DFT results

FeMoB₂ [#26] / GGA-PBE (remark: doubtful: it includes the strain energy of another functional's geometry) / formation energy from the elements: -0.40 eV per atom
La2Pd3IrSi4 [P4mm] / WC / D(E) averaged from about 0.2 eV below to about 0.2 eV above EF: 0.560 states/eV per atom
MoWS₂Te₂ [#187], +4.5% (0001) biaxial strain, out-of-plane dimension fixed / GGA-PBEsol / theoretical VBM–CBM gap: 0.00 eV
TiSe₂, two-dimensional crystal / r²SCAN / electron work function: 5.42 eV
Sr2HfSnO6 [P4/mbm] / LDA (remark: doubtful: it includes the strain energy of another functional's geometry) / E − E(I4/m ordering): 7.702 meV per atom
Ge₄SSe₂Te [#6] / SCAN / theoretical smallest direct gap: 0.943 eV
Ga₇Te₁₀ [#155], external pressure of 6 GPa / GGA-PBEsol / CBM effective mass: 0.27 m₀
SnO₂ [#154] / r²SCAN / frequency of the lowest Γ-point optical mode (negative values denote imaginary frequencies): 100.6 1/cm
Fe₄MnNb [#187] / GGA-PBE / magnetic moment: 1.59 μ_B/atom
TaNbN2 [P3m1] / LAK / D(E) averaged from about 0.2 eV below to about 0.2 eV above EF: 0.227 states/eV per atom / mean carrier speed at the Fermi energy: 3.200 10⁵ m/s
Pt2GeSi [Pmc21] / MACE-MPA-0 (machine-learned potential) (remark: without LO-TO splitting) / ω_max(Γ): 348 1/cm
PbSnO3 [C2/m] / HSE06@PBE / theoretical VBM–CBM gap: 2.33 eV [experiment: PbSnO3 (Fd-3m): band gap = 2.8 eV (powder, UV-vis diffuse reflectance)]
TaMoNbWN4 [Pmm2], +1.5% shear strain between [100] and [010] / GGA-PBEsol / D(E) averaged from about 0.2 eV below to about 0.2 eV above EF: 0.397 states/eV per atom
Ge-III / LDA / theoretical smallest direct gap: 0.430 eV
InGaZnO4 [R3m], +3.38% shear strain between [0001] and [1-100] / PET-OMat-S (machine-learned potential) / strain energy Es: 2.606 meV per atom / shear stress τ: 2.021 GPa
SnOS [#198], uniaxial [110] strain of +2% / GGA-PBE / crystallographic density Dx: 5.633 g/cm3 / average distance from each atom to its closest neighbor: 2.303 Å / shortest S–neighbor distance in the first coordination shell: 2.626 Å / d_max from S to its first coordination shell: 3.339 Å / mean lateral strain ε_lat: -0.777 % [experiment: unstrained SnOS (phase not stated): density = 5.31 g/cm³ (experimental, not X-ray)]
zinc-blende AlP [#216], +1.6% biaxial strain parallel to (001) / GGA-PBE / theoretical smallest direct gap: 2.827 eV [experiment: unstrained AlP (F-43m): smallest direct gap = 3.62 eV (experimental value from Madelung's handbook)]
VPbGe₂ [#156], at the lattice parameters of PbSiGe₂ / GGA-PBEsol / D(E) averaged from about 0.4 eV below to about 0.4 eV above EF: 0.735 states/eV per atom / spin polarization near EF: 6.14 % / largest single-site spin moment (m_max): 0.603 μ_B
In₂Ba₃O₆ [#139], uniaxial [001] strain of -1.2% / GGA-PBEsol / volume: 17.0 A^3/atom [experiment: unstrained In2Ba3O6 (I4/mmm): volume = 17.29 Å³/atom (diffraction)]
Hf₂CN [#12], C2/m configuration / GGA-PBE / volume: 12.2 A^3/atom
Al₂PSb [#115], uniaxial [100] strain of -2.4% / PW91 / theoretical VBM–CBM gap: 0.49 eV
ScTiLa₂O₆ [#123] / GGA-PBEsol / formation energy from the elements: -3.37 eV per atom
dhcp Al / r²SCAN / volume: 15.9 A^3/atom [experiment: Al (Fm-3m): volume = 16.41 Å³/atom (diffraction)]
Ca4Fe3B2C3 [C2/m] / GGA-PBE / theoretical band gap on the k-point mesh, which may exceed the true gap (0 if below 0.1 eV): 0.00 eV